DFT results

At the GGA-PBEsol level, CoNi2CuAl4 in Pmmm shows a mean atomic volume of 12 Å³/atom. According to MACE-MPA-0 (machine-learned potential), GaAlPAs in R3m has an enthalpy of formation of -0.5 eV atom⁻¹. According to GGA-PBE, wurtzite GaN in P63mc (+1% uniaxial strain along [1-100]) has a mean atomic volume of 12 Å³/atom. In experiments on unstrained GaN (P63mc), the volume is 11.52 Å³/atom (diffraction). At the PBEsol0 level, GaAlAsBi in Pmm2 (+2% strain applied along the [001] axis) (remark: doubtful: the k-mesh, or the interpolation on it, may be too coarse) shows a computed direct band gap of 0.593 eV.